With r²SCAN+U, we obtain for K3Cr3TiO8 in R-3m an electron mass m* in the basal (ab) plane of 2.8 mₑ and an effective mass of electrons along the crystallographic c axis of 4.3 mₑ.

Calculations on the calcium holmium uranium oxide Ca2HoUO6 in R3 with r²SCAN+U yield an electron mass m* in the basal (ab) plane of 7.1 mₑ and an effective mass of electrons along the crystallographic c axis of 5.8 mₑ.

Calculations on Na8CmSi6O18 in R-3m with r²SCAN yield an electron mass m* in the basal (ab) plane of 2.7 mₑ and an effective mass of electrons along the crystallographic c axis of 9.2 mₑ.

Calculations on Cu2Na2Si4O11 in P-1 with r²SCAN yield an electron effective mass along [010] of 2.6 mₑ.

With r²SCAN, we obtain for the calcium chromium nitride Ca3CrN4 in Pbca an electron effective mass along [100] of 1.1 mₑ, an effective mass of electrons along the crystallographic c axis of 2.2 mₑ and an electron effective mass along [010] of 4.4 mₑ.

Calculations on the copper cadmium palladium oxide CuCdPdO4 in Imma with r²SCAN yield an effective mass of electrons along the crystallographic c axis of 0.36 mₑ, an electron effective mass along [100] of 0.42 mₑ and an electron effective mass along [010] of 0.71 mₑ.

Calculations on C10H11Cl5N2Re in P2_1/m with r²SCAN+rVV10 yield a me* (20° from a*) of 37 mₑ.

Calculations on the cesium thallium molybdenum bromide CsTlMoBr6 in P-31c with r²SCAN+U+rVV10 yield an electron mass m* in the basal (ab) plane of 10 mₑ and an effective mass of electrons along the crystallographic c axis of 8.7 mₑ.

With r²SCAN, we obtain for the lithium plutonium oxide Li3PuO4 in I4/mmm an electron mass m* in the basal (ab) plane of 4.8 mₑ.

Calculations on the potassium beryllium fluoride K2BeF4 in Pnma with r²SCAN yield an electron effective mass along [010] of 0.56 mₑ, an effective mass of electrons along the crystallographic c axis of 0.56 mₑ and an electron effective mass along [100] of 0.59 mₑ.

With r²SCAN, we obtain for La2H3P3O9 in Pnma an effective mass of electrons along the crystallographic c axis of 47 mₑ.

With r²SCAN+rVV10, we obtain for ThCs2I4Br2 in C2/m an electron effective mass along [010] of 3.2 mₑ, a me* (14° from [10−1]) of 6.0 mₑ and a me* (24° from [101]) of 28 mₑ.

With r²SCAN+rVV10, we obtain for C11H15NO5 in P-1 an electron effective mass me* (6° off the b-axis) of 4.9 mₑ and an effective mass of electrons at an angle of 2° to the crystallographic a axis of 49 mₑ.

Calculations on NaNbS6 in Cc with r²SCAN yield an effective mass of electrons at an angle of 3° to the crystallographic c axis of 2.6 mₑ, a me* (3° from a*) of 5.8 mₑ and an electron effective mass along [010] of 6.8 mₑ.

Calculations on the potassium strontium beryllium chloride KSrBeCl5 in C2/c with r²SCAN+rVV10 yield an electron effective mass along [010] of 0.47 mₑ, an effective electron mass along a* of 0.48 mₑ and an effective mass of electrons along the crystallographic c axis of 0.51 mₑ.

With r²SCAN, we obtain for WNa4O2N2 in P-1 a me* (13° from [1−10]) of 0.57 mₑ, a me* (12° from [110]) of 0.63 mₑ and an electron effective mass in a direction tilted 4 degrees from the perpendicular to the ab plane of 0.98 mₑ.

Calculations on the rubidium calcium indium chloride RbCaInCl4 in I4mm with r²SCAN+rVV10 yield an electron mass m* in the basal (ab) plane of 0.64 mₑ.

Calculations on the bismuth selenide Bi2Se3 in P-3m1 with r²SCAN+rVV10 yield an electron mass m* in the basal (ab) plane of 0.13 mₑ and an effective mass of electrons along the crystallographic c axis of 1.1 mₑ. Experimentally, Bi2Se3 (R-3m) has an electron mass of 0.124 m_e (in the basal plane, conduction band at Gamma) and an electron mass of 0.24 m_e (single crystal, along c, 60 K, photon-energy-dependent ARPES).

With r²SCAN+U, we obtain for RaFeAtO6 in P312 an electron mass m* in the basal (ab) plane of 0.66 mₑ and an effective mass of electrons along the crystallographic c axis of 0.98 mₑ.

Calculations on CoSr2Si2O7 in P-42_1m with r²SCAN+U yield an electron mass m* in the basal (ab) plane of 0.45 mₑ and an effective mass of electrons along the crystallographic c axis of 0.50 mₑ.

With r²SCAN+rVV10, we obtain for the mercury rhenium oxide HgRe2O8 in P-3 an electron mass m* in the basal (ab) plane of 1.8 mₑ and an effective mass of electrons along the crystallographic c axis of 2.6 mₑ.

Calculations on Sr3BN3 in P4/mmm with r²SCAN yield an electron mass m* in the basal (ab) plane of 0.48 mₑ and an effective mass of electrons along the crystallographic c axis of 0.22 mₑ.

Calculations on C22H30N4O12Zn3 in P-1 with r²SCAN+rVV10 yield an effective mass of electrons at an angle of 3° to the crystallographic a axis of 17 mₑ.

With r²SCAN+U, we obtain for U2O2Cl5 in Cmmm an electron effective mass along [010] of 1.5 mₑ and an electron effective mass along [100] of 3.7 mₑ.